Calculated properties

Q: What does PET-OMAD-S (machine-learned potential) give for CsKSe in P4/nmm?
A: The formation energy from the elements is -1.10 eV/atom.

Task: estimate the r²SCAN result for Pb4CdSTe4 in R-3m ((0001) in-plane biaxial strain of -1.6%).
Answer: E_strained − E_unstrained 3.568 meV/atom and ⟨σ_∥⟩ (tension positive) -1.144 GPa

Q: What does GGA-PBEsol give for Ge5S3Se2 in R-3m?
A: The min. optical phonon freq. at Γ (imag. as negative) is -88.83 cm^-1.

Q: What does RS-DDH give for Cs2TiSe3 in Cmcm (+2% biaxial strain in the (010) plane)?
A: The calculated band gap is 2.50 eV.

Task: estimate the r²SCAN result for BaAu2Ga2 in I4/mmm.
Answer: formation energy from the elements -0.62 eV/atom

Task: estimate the MACE-MPA-0 (machine-learned potential) result for RuPt4 in R-3m.
Answer: compression modulus 272 GPa

Measurements on BaSe3 (P-421m) find a volume of 28.15 Å³/atom (diffraction).
Task: estimate the GGA-PBEsol result for BaSe3 in P-421m.
Answer: volume 26.9 Å^3/atom

Task: estimate the HSE12s result for TaTiV2N4 in Pmm2.
Answer: calculated band gap 0.00 eV